DFT results

According to MACE-MPA-0 (machine-learned potential), a rhombohedral Al5CuCo(11-20) slab (R3m, no. 160) (t_film = 4.2 Å) has a surface energy of 1.2 J/m2.

According to DFT (PBEsol), neutral antisite Ag on the Rb sublattice in orthorhombic Ag2LiRbBr4 (I222, no. 23) (pure-element reservoirs, 32-atom supercell) has a formation energy of 3.8 eV.

At the DFT (PBEsol) level, As on the Sn site in tetragonal SnPd4Ca2Si3 (P-4m2, no. 115) (1 out of 4) shows a density of states within about 0.4 eV of the Fermi level of 0.481 states/eV per atom.

According to r2SCAN meta-GGA, monoclinic ZnCaBaNSb (P21/m, no. 11) has a formation energy of -0.9 eV/atom.

At the LAK level, Hg on the In site in tetragonal InAgSe2 (1 out of 10) (remark: doubtful: it includes the strain energy of another functional's geometry) shows a substitution energy of 2.6 eV.

According to HISS, a 2D sheet of orthorhombic CoTeMoO6 (P21212, no. 18) (2-layer slab) (remark: not the ground state) has a mean electron effective mass of 0.99 m_e.

At the r²SCAN+D3(BJ) level, a neutral In-on-Lu antisite in Ba2LuInSe5 (P21) (36-atom cell, from the pure elements) shows a formation energy of 3.8 eV.

At the PBEsol+D3(BJ) level, Bi substituting for Te (6-fold site) in a sheet of As4S3Te3 (1 in 6) (remark: doubtful: it includes the strain energy of another functional's geometry) shows a substitution energy of 0.9 eV.

At the HSE06 hybrid DFT level, a (001) slab of ferberite (WFeO4) (t_film = 7.4 Å) shows a largest spin moment on one atom of 3.550 μB.

According to r2SCAN meta-GGA, the (100) surface of Pt5Cu4 (I4/mmm) (4.0 Å film) has a surface energy of 1.9 J/m2.

At the r2SCAN meta-GGA level, a tetragonal AuRu4Sc5(110) slab (P4/mmm, no. 123) (t_film = 6.8 Å) shows a computed band gap of 0.0 eV.

According to HSE06 hybrid DFT, tetragonal Pd4ZrCa3 (P4/mmm, no. 123) has a density of states within about 0.2 eV of the Fermi level of 0.441 states/eV per atom.

At the r2SCAN meta-GGA level, a neutral F vacancy (site 1 of 9) in Li3VF6 (C2/c) (60-atom cell) shows a mean outward shift of the defect site's first shell of neighbours of 0.271 Å and a largest shift of a host atom of 0.387 Å.

At the r²SCAN+D3(BJ) level, Bi substituting for Hg in Mg2CdHgTe4 (P3m1) (1 in 4) (remark: doubtful: the moment doesn't fit the electron count, so bands are partly filled on this k-mesh) shows a net spin moment of the cell of 0.778 μB and a largest spin moment on one atom of 0.322 μB.

According to r2SCAN meta-GGA, Fe substituting for Pt (site 3 of 3) in TiVPt3Si5 (P3m1) (1 in 9) has a density of states within about 0.4 eV of the Fermi level of 0.468 states/eV per atom.

At the r2SCAN meta-GGA level, α-Ti2O3 shows a volume of 10 Å³/atom. In experiments on Ti2O3 (R-3c), the volume is 10.44 Å³/atom (diffraction).